Calculations on a free-standing 2D crystal of MoSeTe (P3̄m1) (number of layers: 1) with r²SCAN yield a theoretical minimum direct energy gap of 1.407 eV. With GGA-PBEsol, we obtain for Al₂GaAs₃ (I4̄m2) a theoretical minimum direct energy gap of 1.210 eV. With GGA-PBEsol, we obtain for WRuO4 (P-421m) (remark: doubtful: the gap is so narrow that the bands may be crossed or inverted) a theoretical minimum direct energy gap of 0.109 eV. With PBE0@PBE, we obtain for the (110) face of B3 aluminum phosphide (17.4 Å thick film) a theoretical minimum direct energy gap of 2.938 eV. As measured, bulk AlP (zincblende, F-43m) has a smallest direct gap of 3.62 eV (298 K). With LDA, we obtain for trigonal potassium hexafluorogermanate a theoretical minimum direct energy gap of 5.887 eV. With HSE06@PBE, we obtain for Pt₃RbCsS₄ (Fmm2) a theoretical minimum direct energy gap of 2.688 eV. With LDA, we obtain for Ba₂K₅Sb₃ (I4/mmm) a theoretical minimum direct energy gap of 0.625 eV. Calculations on the (001) face of scandium aluminate perovskite (Pnma) (7.4 Å thick film) with GGA-PBEsol yield a theoretical minimum direct energy gap of 3.716 eV. With GGA-PBE, we obtain for the (11-20) surface of wurtzite AlN (P63mc) (6.3 Å film) a theoretical minimum direct energy gap of 2.744 eV. Experimentally, bulk AlN (wurtzite, P63mc) has a band gap of 6.2 eV (298 K). With GLLB-SC, we obtain for Ge2Sb2S5 (P-3m1) a theoretical minimum direct energy gap of 0.774 eV. With r²SCAN, we obtain for the (112̄0) face of Zn₅SeTe₄ (R3m) (6.4 Å thick film) a theoretical minimum direct energy gap of 2.260 eV. With RPBE+D3, we obtain for the (112̄0) face of GaInNAs (P3m1) (7.4 Å thick film) a theoretical minimum direct energy gap of 0.565 eV. Calculations on the (110) face of Au₂Sc₃CsTe₆ (C2/m) (12.0 Å thick film) with LDA yield a theoretical minimum direct energy gap of 0.544 eV. Calculations on the (0001) face of alpha-quartz silica (P3₂21) (16.4 Å thick film) with HSE06@PBE yield a theoretical minimum direct energy gap of 5.791 eV. As measured, bulk SiO2 (P42/mnm) has an optical gap of 8.75 eV (single crystal, 290 K, optical absorption threshold). With GLLB-SC, we obtain for a free-standing 2D crystal of MoWSe₄ (Pmma) (2-layer slab) a theoretical minimum direct energy gap of 1.834 eV. Experimentally, bulk MoWSe4 (alloy, P63/mmc) has a smallest direct gap of 1.56 eV (optical absorption at room temperature). With r²SCAN, we obtain for the (100) face of beta-gallium oxide (18.2 Å thick film) a theoretical minimum direct energy gap of 2.615 eV. Experiment gives bulk Ga2O3 (β, C2/m) a smallest direct gap of 4.9 eV (ARPES). Calculations on germanium disulfide (P4₂/nmc) with r2SCAN+D3(BJ) yield a theoretical minimum direct energy gap of 1.746 eV. Calculations on the (11-20) surface of Cu2InAlO4 (P-3m1) (7.7 Å film) with HSE yield a theoretical minimum direct energy gap of 1.553 eV. With HSE06+D3(BJ)-ATM, we obtain for Ga₂PAs (R3m) a theoretical minimum direct energy gap of 2.011 eV. When GaP0.5As0.5 (alloy, F-43m) is measured, the smallest direct gap is 2.04 eV (polycrystal, 1e+17 carriers per cm³, 300 K, electroreflectance). Calculations on α-MgH2 (P42/mnm) with r2SCAN+D4 yield a theoretical minimum direct energy gap of 5.241 eV. With r2SCAN+rVV10, we obtain for HfSnO₃ (R3̄) a theoretical minimum direct energy gap of 3.568 eV. Calculations on CdZn2S3 (I-4m2) with PBE+U yield a theoretical minimum direct energy gap of 1.729 eV. With LDA, we obtain for a sheet of SnSSe (P3m1) (5 layers) a theoretical minimum direct energy gap of 0.994 eV. Calculations on a free-standing 2D crystal of Sn₂S₃Se (Cm) (number of layers: 1) with LDA (VWN) yield a theoretical minimum direct energy gap of 0.986 eV. Calculations on a free-standing 2D crystal of HfSSe (P3m1) (2-layer slab) with revPBE yield a theoretical minimum direct energy gap of 1.592 eV. With HSE06@PBE, we obtain for mercuric sulfate (Pmn2₁) a theoretical minimum direct energy gap of 3.671 eV. Calculations on the (100) surface of HfO2 (P42/nmc) (7.1 Å film) with GGA-PBEsol yield a theoretical minimum direct energy gap of 3.670 eV. Experiment gives bulk HfO2 (phase not stated) a smallest direct gap of 5.9 eV. Calculations on a free-standing 2D crystal of P-copper tungsten sulfide (3-layer slab) with HSE yield a theoretical minimum direct energy gap of 2.443 eV. Calculations on the (111) surface of diamond cubic Si (Fd-3m) (19.0 Å film, hydrogen-capped) with HSE yield a theoretical minimum direct energy gap of 2.329 eV. Experimentally, bulk Si (Fd-3m) has a smallest direct gap of 3.4 eV (300 K). With HSE06@PBE, we obtain for the (112̄0) face of HfCaO₂F₂ (R3m) (5.6 Å thick film) a theoretical minimum direct energy gap of 6.074 eV. With GGA-PBE, we obtain for the (100) face of GeSiO₄ (Pmn2₁) (8.4 Å thick film) a theoretical minimum direct energy gap of 1.170 eV. Calculations on the (11-20) surface of ScAlCTe (R3m) (15.2 Å film) with HSE03 yield a theoretical minimum direct energy gap of 0.959 eV.